Calculated properties

| Crystal | Space group | System | Theory | Remark | Result | measured |
|---|---|---|---|---|---|---|
| hexagonal ZrCo₆P₄ | P6̄m2, No. 187 | +1.2% biaxial strain in the (10-10) plane | r2SCAN | - | density of states within about 0.4 eV of the Fermi level 0.660 states/eV per atom; energy relative to the unstrained cell 4.164 meV/atom; mean in-plane stress, positive in tension 4.966 GPa | - |
| tetragonal HfFe₂Pd₉ | P4/mmm, No. 123 | - | mTASK | - | density of states within about 0.4 eV of the Fermi level 0.469 states/eV per atom; spin polarisation near the Fermi level -19.68 %; largest spin moment on one atom 3.780 μB | - |
| pyrochlore Y₂V₂O₇ | - | at 3 GPa | PBEsol | doubtful | density of states within about 0.4 eV of the Fermi level 0.476 states/eV per atom | - |
| tetragonal V₂Ir₃Zn | P4/mmm, No. 123 | on the lattice of V2Au3Zn | LDA | - | density of states within about 0.4 eV of the Fermi level 1.004 states/eV per atom | - |
| Hg2Sn2AsSb3 | Cm | - | r2SCAN | - | density of states within about 0.4 eV of the Fermi level 0.138 states/eV per atom; energy relative to the C2 order 27.99 meV/atom | - |
| orthorhombic Ta₂Ni₃PdAu₂ | I2₁2₁2₁, No. 24 | - | HSE06 | - | density of states within about 0.4 eV of the Fermi level 0.474 states/eV per atom | - |
| monoclinic ordered In₀.₆₂₅Ga₀.₁₂₅Al₀.₂₅Sb | Cm, No. 8 | +3% biaxial strain in the (001) plane, other dimensions held | PBEsol | - | density of states within about 0.4 eV of the Fermi level 0.412 states/eV per atom; mean in-plane stress, positive in tension 2.651 GPa | - |
| hexagonal VPtAl | P6₃/mmc, No. 194 | spins alternating (10-10) planes | PBEsol | - | density of states within about 0.4 eV of the Fermi level 1.043 states/eV per atom; energy relative to the ferromagnetic start -1.44 meV per V atom | - |
| orthorhombic Ti₁₂CO₃N₂ | Cmm2, No. 35 | at 7.5 GPa | r2SCAN | - | density of states within about 0.4 eV of the Fermi level 0.493 states/eV per atom | - |
| orthorhombic RuIrNi₄Si₆ | Pmm2, No. 25 | - | HSE06 | - | density of states within about 0.4 eV of the Fermi level 0.181 states/eV per atom | - |
| monoclinic TaSnTeS₂Se | Cm, No. 8 | - | rVV10 | - | density of states within about 0.4 eV of the Fermi level 0.357 states/eV per atom | - |
| orthorhombic Sc₆CoNi | Pmmm, No. 47 | - | BEEF-vdW | - | density of states within about 0.4 eV of the Fermi level 1.385 states/eV per atom; spin polarisation near the Fermi level -1.84 %; largest spin moment on one atom 0.420 μB | - |
| orthorhombic NbPdSi | Pnma, No. 62 | +2% uniaxial strain along [100] | optB86b-vdW | - | density of states within about 0.4 eV of the Fermi level 0.558 states/eV per atom | - |
| In8Pb2AsP3 | Pm | - | PBEsol+D3(BJ) | - | density of states within about 0.4 eV of the Fermi level 0.333 states/eV per atom | - |
| NbWAl6 | Cmmm | - | PBEsol | - | density of states within about 0.4 eV of the Fermi level 0.356 states/eV per atom | - |
| orthorhombic PVO₄ | Cmcm, No. 63 | - | PBEsol | - | density of states within about 0.4 eV of the Fermi level 0.341 states/eV per atom; spin polarisation near the Fermi level 99.19 %; largest spin moment on one atom 1.779 μB | ordered moment 0.8 μB (for V, 2 K, neutron powder diffraction) |
| orthorhombic Ca₂SiTe₄ | Cmmm, No. 65 | - | LDA | - | density of states within about 0.4 eV of the Fermi level 0.332 states/eV per atom | - |
| Ta7Co6 | R-3m | -0.5% biaxial strain in the (0001) plane | PBEsol | - | density of states within about 0.4 eV of the Fermi level 1.038 states/eV per atom; energy relative to the unstrained cell 1.065 meV/atom; mean in-plane stress, positive in tension -2.309 GPa | - |
| triclinic FeCo₃Pd | P1̄, No. 2 | P-1 order with 75% unlike pairs | HSE06 | - | density of states within about 0.4 eV of the Fermi level 0.329 states/eV per atom; spin polarisation near the Fermi level -39.69 %; largest spin moment on one atom 3.269 μB | - |
| trigonal Ta₂MoAl₈Ni | P3m1, No. 156 | - | r2SCAN | - | density of states within about 0.4 eV of the Fermi level 0.292 states/eV per atom | - |
| orthorhombic Ta₃O₈ | Pmma, No. 51 | -1.5% uniaxial strain along [010] | HSEsol | - | density of states within about 0.4 eV of the Fermi level 0.276 states/eV per atom; energy relative to the unstrained cell 4.724 meV/atom; uniaxial stress, positive in tension -8.054 GPa | - |
| InGa6N4As3 | R3m | -1% biaxial strain in the (0001) plane | optPBE-vdW | - | density of states within about 0.4 eV of the Fermi level 0.113 states/eV per atom | - |
| VRh | Pmma | on the lattice of TaRh | HSEsol | - | density of states within about 0.4 eV of the Fermi level 0.756 states/eV per atom | - |
| trigonal Nb₂MoReSe₈ | P3m1, No. 156 | -2% biaxial strain in the (0001) plane | GFN1-xTB (tight binding) | doubtful: it relaxed to a cell whose proportions differ from the given one's by over 8% | density of states within about 0.4 eV of the Fermi level 0.757 states/eV per atom; energy relative to the unstrained cell 5.187 meV/atom; mean in-plane stress, positive in tension -2.293 GPa | - |
| filled skutterudite LaOs₄As₁₂ | - | -0.8% uniaxial strain along [111] | optB88-vdW | - | density of states within about 0.4 eV of the Fermi level 0.586 states/eV per atom | - |
| trigonal Fe₂Co₉Pd | P3m1, No. 156 | +2% uniaxial strain along [0001] | LDA | - | density of states within about 0.4 eV of the Fermi level 1.227 states/eV per atom; spin polarisation near the Fermi level -26.13 %; largest spin moment on one atom 2.555 μB | - |
| cubic CoNi₅S₈ | F4̄3m, No. 216 | - | optPBE-vdW | - | density of states within about 0.4 eV of the Fermi level 0.593 states/eV per atom | - |
| orthorhombic NiGe₂ (nickel digermanide) | Cmce, No. 64 | +2% biaxial strain in the (010) plane | SCAN | - | density of states within about 0.4 eV of the Fermi level 0.369 states/eV per atom | - |
| monoclinic Ni₅Si₂ | C2/c, No. 15 | - | r2SCAN | - | density of states within about 0.4 eV of the Fermi level 0.564 states/eV per atom | - |
| tetragonal FeNi₃ | I4/mmm, No. 139 | - | PBEsol | not the ground state; doubtful | density of states within about 0.4 eV of the Fermi level 1.397 states/eV per atom; largest spin moment on one atom 2.724 μB; magnetocrystalline anisotropy (positive for an easy axis) 0.026 meV/atom; magnetocrystalline anisotropy per volume (positive for an easy axis) 0.390 MJ/m³; orbital moment of the most magnetic element 0.066 μB | FeNi3 (Cu3Au type, Pm-3m): ordered moment 2.99 μB (for Fe, ordered state); FeNi3 (Pm-3m): magnetic anisotropy constant -0.0025 MJ/m³ (K1, slowly cooled, atomically ordered) |
| brunogeierite (GeFe₂O₄) | - | - | LDA | - | density of states within about 0.4 eV of the Fermi level 0.460 states/eV per atom; spin polarisation near the Fermi level -98.94 %; largest spin moment on one atom 3.666 μB | ordered moment 4.05 μB (for Fe, the largest amplitude of a modulated moment, at 1.8 K, by neutron diffraction, on a powder) |
| trigonal ordered NbWS₃.₅Se₀.₅ | P3m1, No. 156 | +1.8% shear strain between [1-100] and [0001] | r2SCAN+D3(BJ) | - | density of states within about 0.4 eV of the Fermi level 0.359 states/eV per atom; energy relative to the unstrained cell 0.233 meV/atom; shear stress 0.214 GPa | - |